{"compound": "tetragonal rutile vanadium dioxide", "system": "spins antiparallel between neighbouring (110) planes", "method": "DFT (PBE)", "average volume per atom [Å³ per atom]": 9.9, "expt.": "VO2 (P42/mnm): volume = 9.77 Å³/atom (diffraction)"}